Relaxed structures from a DFT study of Mn on Sc's site in Sc2O3 (Ia-3)

They can include metastable forms and reference structures, such as a clean host or a free molecule. Learned potentials proposed many of the starting structures, and made any amorphous part.

A periodic cell (MnO48Sc31, charge +4), relaxed in HSE06:
80
Lattice="0 0 -9.8336 0 9.8336 0 9.8336 0 0" pbc="T T T"
Sc 7.401 2.092 -9.82
Sc 2.46 2.816 -9.796
O 8.507 8.692 -9.195
O 3.541 1.273 -8.901
O 1.4 6.232 -8.871
O 6.343 3.616 -8.775
O 9.032 1.304 -8.632
O 5.85 6.318 -8.586
O 3.852 8.438 -8.557
O 1.087 8.994 -8.563
O 0.933 3.557 -8.528
O 8.553 5.98 -8.454
O 6.242 0.879 -8.415
O 3.623 3.958 -8.444
Sc 4.889 2.411 -7.785
Sc 0.076 7.304 -7.664
Sc 2.784 0.037 -7.367
Sc 7.845 0.069 -7.397
Sc 2.12 4.902 -7.365
Sc 7.098 5.042 -7.434
Sc 4.801 7.316 -7.091
Sc 0.038 2.473 -7.029
O 6.144 8.972 -6.523
O 1.303 0.939 -6.285
O 8.47 3.982 -6.302
O 3.615 5.844 -6.284
O 8.797 8.426 -6.288
O 3.989 1.412 -6.206
O 5.806 3.378 -6.152
O 0.941 6.315 -6.183
O 8.479 1.293 -5.897
O 1.362 3.624 -5.854
O 6.284 6.253 -5.905
O 3.517 8.56 -5.875
Sc 0.025 0.011 -4.896
Sc 4.855 0.026 -4.852
Sc 2.455 2.135 -4.892
Sc 7.437 2.766 -4.853
Sc 0.014 4.901 -4.883
Sc 2.457 7.042 -4.885
Sc 7.435 7.645 -4.855
Sc 4.894 4.981 -4.847
O 6.32 1.269 -3.963
O 3.553 3.638 -3.975
O 8.447 6.195 -3.962
O 1.392 8.548 -3.936
O 5.882 8.434 -3.678
O 0.943 1.387 -3.588
O 8.911 3.509 -3.603
O 6.223 3.968 -3.552
O 3.971 6.315 -3.615
O 8.552 8.881 -3.555
O 3.625 0.957 -3.513
O 1.284 5.864 -3.507
Sc 4.942 2.472 -2.787
Sc 9.82 7.378 -2.79
Sc 2.094 0.011 -2.464
Sc 7.044 9.807 -2.472
Sc 2.8 4.898 -2.446
Sc 7.725 4.879 -2.45
Sc 0.001 2.46 -2.079
Sc 4.895 7.361 -2.118
O 1.295 3.929 -1.375
O 6.201 5.839 -1.404
O 3.609 8.881 -1.405
O 8.633 0.832 -1.298
O 5.922 1.378 -1.266
O 3.975 3.509 -1.274
O 8.906 6.266 -1.302
O 0.817 8.597 -1.246
O 8.439 3.593 -0.918
O 3.51 6.211 -0.945
O 6.323 8.535 -0.932
O 1.296 1.233 -0.81
Mn 0.044 0.072 -0.083
Sc 7.343 6.968 -0.1
Sc 0.033 4.911 -0.016
Sc 4.89 4.91 -0.004
Sc 2.424 7.737 -0.038
Sc 4.9 9.812 -0.019

A periodic cell (MnO48Sc31, charge +4), relaxed in DD-RSH-CAM with forces of up to 0.16 eV/Å left:
80
Lattice="0 0 -9.8336 0 9.8336 0 9.8336 0 0" pbc="T T T"
Sc 7.412 2.065 -9.828
Sc 2.509 2.897 -9.765
Sc 4.994 4.852 -9.807
Sc 2.346 7.848 -9.83
Mn 9.78 9.787 -9.777
O 8.548 8.609 -9.031
O 3.514 1.307 -8.942
O 6.34 3.599 -8.906
O 1.418 6.25 -8.928
O 9.017 1.242 -8.599
O 3.88 8.497 -8.565
O 6.229 0.93 -8.45
O 0.955 3.59 -8.53
O 8.559 5.905 -8.477
O 5.879 6.296 -8.473
O 1.178 9.027 -8.54
O 3.653 3.994 -8.441
Sc 4.94 2.453 -7.712
Sc 0.011 7.37 -7.736
Sc 2.78 0.071 -7.361
Sc 2.13 4.938 -7.353
Sc 7.086 4.857 -7.442
Sc 7.745 9.829 -7.382
Sc 4.791 7.466 -7.126
Sc 0.045 2.469 -7.03
O 1.299 0.959 -6.261
O 8.555 3.96 -6.337
O 3.693 5.899 -6.265
O 8.914 8.472 -6.254
O 6.204 8.786 -6.34
O 3.97 1.391 -6.232
O 5.862 3.55 -6.231
O 0.975 6.321 -6.233
O 8.45 1.292 -5.91
O 1.394 3.63 -5.856
O 3.492 8.57 -5.877
O 6.493 6.121 -5.749
Sc 7.356 2.796 -4.957
Sc 9.828 4.934 -4.953
Sc 0.006 0.019 -4.928
Sc 4.915 0.014 -4.941
Sc 2.457 2.099 -4.905
Sc 4.859 4.839 -4.886
Sc 2.459 7.029 -4.894
Sc 7.444 7.82 -4.911
O 6.319 1.283 -3.976
O 3.529 3.589 -3.975
O 8.399 6.227 -4.008
O 1.382 8.524 -3.932
O 8.853 3.551 -3.653
O 5.893 8.477 -3.637
O 8.556 8.918 -3.553
O 3.636 0.914 -3.53
O 0.961 1.371 -3.528
O 6.189 3.97 -3.549
O 1.248 5.846 -3.529
O 3.94 6.263 -3.524
Sc 4.947 2.441 -2.794
Sc 9.787 7.374 -2.798
Sc 7.066 0.002 -2.456
Sc 2.736 4.814 -2.529
Sc 7.672 4.927 -2.478
Sc 2.116 9.776 -2.533
Sc 9.729 2.536 -2.197
Sc 4.996 7.452 -2.2
O 1.271 3.833 -1.398
O 6.14 5.9 -1.366
O 3.587 8.793 -1.411
O 8.694 0.856 -1.269
O 5.935 1.382 -1.297
O 3.981 3.552 -1.285
O 8.857 6.284 -1.32
O 0.785 8.582 -1.221
O 8.417 3.607 -0.971
O 6.3 8.559 -0.956
O 3.29 6.13 -0.849
O 1.379 1.137 -0.626
Sc 4.931 0.017 -0.021
Sc 9.817 4.916 -0.017
Sc 7.373 7.035 -0.034
